When the (110) surface of CdTe (F-43m) is measured, the ionisation energy is 5.78 eV ((110) face). At the DFT-LDA level, cadmium telluride (1 1 0) (9.1 Å film) shows a VBM depth below vacuum of 5.42 eV.
At the DFT (PBE) level, GaInS3 (11-20) (space group #161) (6.4 Å film) shows a VBM depth below vacuum of 6.27 eV.
According to PBE+D3(BJ), a sheet of 1T-platinum diselenide (space group #164) (1 layer) has a VBM depth below vacuum of 5.65 eV.
According to PW91, the (100) surface of TlGaSeTe (space group P4/mbm) (8.5 Å film) has a VBM depth below vacuum of 5.47 eV.